optB88-vdW gives tungsten molybdenum rhenium sulfide (WMo2ReS8) (Imm2, No. 44) a volume of 18 Å^3/atom.
PET-OMat-S (machine-learned potential) predicts that Zn2AsBr (R3m, No. 160) (remark: doubtful: it relaxed to a cell whose proportions differ from the given one's by over 8%) has a lowest ω_opt(Γ) (< 0 if imaginary) of 45.38 1/cm.
PBEsol predicts that the Mn-Rh-Al compound Mn3Rh2Al3 (P-6m2, No. 187) has a density of states within about 0.2 eV of the Fermi energy of 0.723 states/eV per atom, a spin polarization near the Fermi level of -23.97 % and a highest spin magnetic moment among all atomic sites of 3.322 μB.
MACE-MPA-0 (machine-learned potential) gives hexagonal niobium diboride a volume of 10 Å^3/atom.
BLYP gives In3As2Sb (Imm2, No. 44) a volume of 34 Å^3/atom.
HSE06@PBE gives cubic CsPbBr3 (Pm-3m) a computed band gap Eg of 2.0 eV.
PBE predicts that the Fe-Ni compound FeNi (Pm-3m, No. 221) has a density of states within about 0.2 eV of the Fermi energy of 1.600 states/eV per atom, a spin polarization near the Fermi level of -80.97 % and a highest spin magnetic moment among all atomic sites of 2.835 μB. When FeNi (alloy, Fm-3m) is measured, the ordered moment is 2.6 μB (for Fe, neutron diffuse scattering).
LDA predicts that ordered Hf0.75Zr0.25O2 (P-4m2, No. 115) has a lattice parameter a of 3.536 Å, a c lattice constant of 10.18 Å, a theoretical density of 9.844 g/cm^3 and a nearest-neighbor distance averaged over all atoms of 2.054 Å.
GFN1-xTB (tight binding) gives gallium aluminum arsenide (Ga4Al3As7) (Cm, No. 8) (-2.4% equibiaxial strain in (100)) a volume of 22 Å^3/atom.
PBE gives alpha-sodium metavanadate (C2/c, No. 15) (+2% equibiaxial strain in (001)) a volume of 15 Å^3/atom. As measured, unstrained NaVO3 (Cc) has a volume of 13.74 Å³/atom (diffraction).
PET-OMAD-S+D3(BJ) (machine-learned potential) predicts that magnesium lead oxide (MgPbO3) (Pnma, No. 62) (P = 5 GPa) has a volume of 12 Å^3/atom.
PBE+D3(BJ) predicts that NiClI (R3m, No. 160) (P = 4 GPa) has a lowest ω_opt(Γ) (< 0 if imaginary) of 119.5 1/cm.
PET-OMat-S (machine-learned potential) gives ScGe2SbTe5 (P3m1, No. 156) (remark: doubtful: it includes the strain energy of another functional's geometry) an enthalpy of formation of -0.4 eV/atom.
PBE+U predicts that the Eu-Ni-In compound EuNi7In6 (Ibam, No. 72) has a lattice parameter a of 8.114 Å, a cell parameter along the b axis of 9.389 Å and a c lattice constant of 12.58 Å.
PET-MAD-S 1.6 (machine-learned potential) gives RuPt (R-3m) (+1% biaxial strain in the (0001) plane) (remark: without LO-TO splitting) a highest optical phonon frequency at Γ of 223 1/cm.
PBE0 gives CuPt-ordered GaP0.5As0.5 a computed min. direct gap of 2.297 eV. In the lab, GaP0.5As0.5 (alloy, F-43m) shows a smallest direct gap of 2.04 eV (polycrystal, 1e+17 carriers per cm³, 300 K, electroreflectance).